First-principles data

When PtCo$_2$TiSi$_4$ (Pm) (-1% uniaxial deformation along [100]) is calculated with PET-OMat-S (machine-learned potential), the atomic volume is 13.6 Å³/atom.
When Sn$_2$WFe (P2$_1$) ((010) in-plane biaxial strain of +2.4%, no out-of-plane cell relaxation) is calculated with DFT (PBE), the mean nearest-neighbour distance is 2.696 Å, the d$_{min}$(W–first shell) is 2.794 Å and the largest W–ligand distance in the first coordination shell is 3.125 Å.
When CdGeN2 (P3m1) is calculated with DFT (PBE), the lowest optical phonon frequency at Γ (imaginary shown as negative) is 83.98 1/cm.
In the lab, HfN (Fm-3m) at ambient pressure shows a volume of 11.53 Å³/atom (diffraction). When rock-salt hafnium nitride (Fm-3m) (at 1.5 GPa) is calculated with MACE-MPA-0 (machine-learned potential), the atomic volume is 11.6 Å³/atom.
We ran MACE-MPA-0 (machine-learned potential) on defect chalcopyrite HgGa2S4 (I-4) (+1% biaxial strain in the (001) plane) and found that its strain energy per atom is 0.615 meV atom⁻¹ and its half-trace of the in-plane stress tensor (compression negative) is 0.404 GPa.
When Mo$_2$W$_2$SSe$_7$ (P3m1) (-1.5% biaxial strain parallel to (0001)) is calculated with PET-MAD-S 1.6+D3(BJ) (machine-learned potential), the atomic volume is 19.8 Å³/atom.
When CaTiO3 (Pnma) is measured, the formation enthalpy is -1660.6 kJ/mol (298 K). When calcium titanate (CaTiO$_3$) (Pm-3m) is calculated with DFT (PBE), the formation energy from the elements is -3.06 eV per atom.
We ran DFT (PBEsol) on Mn$_3$Se$_2$ (P4mm) and found that its net magnetic moment μ is 1.17 Bohr magnetons per atom.
We ran RPBE on Co$_3$VZr$_2$Si$_3$ (Amm2) (at the lattice parameters of Zr$_2$VRu$_3$Si$_3$) and found that its net magnetic moment μ is 0.16 Bohr magnetons per atom.
In the lab, unstrained CuWO4 (P-1) shows a volume of 11.10 Å³/atom (diffraction). We ran DFT (PBE) on copper tungstate (CuWO$_4$) (P-1) (-1% uniaxial deformation along [010]) and found that its atomic volume is 11.8 Å³/atom.
When AlSb (F-43m) is measured, the density is 4.26 g/cm³ (300 K). We ran r2SCAN meta-GGA on aluminum antimonide (AlSb) (R-3m) and found that its lattice constant a is 3.253 Å, its lattice parameter c is 14.78 Å, its D$_{calc}$ is 5.470 g/cc and its mean nearest-neighbour distance is 3.098 Å.
We ran SevenNet-0 (machine-learned potential) on AuCoVY (Amm2) and found that its atomic volume is 19.1 Å³/atom.
When an atomically thin sheet of GaInSSe is calculated with DFT-LDA (remark: doubtful), the E$_{vac}$ − E$_{CBM}$ is 5.15 eV.
We ran PBE+D3 on LiAlBr4 (P-4m2) and found that its average electron effective mass is 0.19 m_0.
When YGaN2 (R-3m) (on the lattice of YInN2) is calculated with DFT (PBEsol), the calculated smallest valence-to-conduction band gap at the same k-point is 1.003 eV.
When Nb$_2$BiKO$_6$ (Amm2) is calculated with DFT (PBEsol), the density of electronic states g(E) within roughly 0.2 eV on either side of the Fermi level is 0.390 states/eV per atom.
We ran HSE06@PBE on AgTlI2 (I4/mcm) (+1% biaxial strain in the (001) plane, other dimensions held) and found that its calculated energy band gap is 1.86 eV.
When cubic barium zirconate (Pm-3m) (+1% biaxial strain parallel to (111)) is calculated with DFT (PBEsol), the strain energy per atom is 2.809 meV atom⁻¹ and the half-trace of the in-plane stress tensor (compression negative) is 3.010 GPa.
We ran PET-OMat-S (machine-learned potential) on Cd3Zn3SeTe5 (Cm) (remark: without LO-TO splitting) and found that its highest-frequency Γ mode without LO–TO splitting is 184 1/cm.
When germanium selenide (GeSe) (P6$_3$mc) (at 2 GPa) is calculated with DFT-LDA, the average electron effective mass is 1.07 m_0.
When Hf$_3$GeO$_8$ (Pmmm) is calculated with DFT (PBEsol), the atomic volume is 11.8 Å³/atom.
When ZnHgSTe (R3m) (at 8 GPa) is calculated with DFT (PBE), the volumetric change is -11.82 %.
When La2O3 (phase not stated) is measured, the static permittivity is 30 (gate dielectric material). When lanthanum oxide (La$_2$O$_3$) (P6/mmm) (-2% biaxial strain parallel to (0001)) is calculated with DFT (PBEsol), the total (electronic + ionic) dielectric constant is 17.6.
When TaSi$_3$C$_4$ (P3m1) is calculated with DFT (PBEsol), the D$_{calc}$ is 5.759 g/cc, the mean nearest-neighbour distance is 1.916 Å, the lattice constant a is 3.145 Å, the lattice parameter c is 10.54 Å and the avg. NN distance at the Ta site (4 neighbors) is 2.060 Å.
When ZrSrBaGeO$_6$ (F-43m) is calculated with rigid-ion Morse (force field), the lowest optical phonon frequency at Γ (imaginary shown as negative) is 120.3 1/cm.
We ran DFT (PBE) on Cs6OCl4 (R-3c) (+1% biaxial strain in the (0001) plane) and found that its out-of-plane strain normal to (0001) is -0.539 %.
When an atomically thin sheet of PtHfSe$_2$Te$_2$ (both in-plane lattice constants changed by +1.5%) is calculated with DFT-LDA (remark: doubtful: the gap is so narrow that the bands may be inverted), the average electron effective mass is 0.47 m_0.
When TaLuMg$_2$O$_6$ (P4/mmm) is calculated with r2SCAN meta-GGA, the calculated smallest valence-to-conduction band gap at the same k-point is 0.469 eV.
We ran r2SCAN meta-GGA on Al3BN4 (P-43m) and found that its calculated energy band gap is 4.01 eV.
Experiment gives SbNbO4 (Pna21) a band gap of 3.12 eV (powder). When SbNbO$_4$ (P4/mmm) is calculated with DFT-LDA, the calculated energy band gap is 0.00 eV.
When Sn2GeSi (R3m) (+3.6% biaxial strain in the (0001) plane) is calculated with DFT (PBE), the strain energy per atom is 23.64 meV atom⁻¹ and the half-trace of the in-plane stress tensor (compression negative) is 3.392 GPa.
When lithium metasilicate (Li$_2$SiO$_3$) (Cmc2$_1$) (-2.4% biaxial strain parallel to (100)) is calculated with PET-OMat-S (machine-learned potential), the strain energy per atom is 5.665 meV atom⁻¹ and the half-trace of the in-plane stress tensor (compression negative) is -3.785 GPa.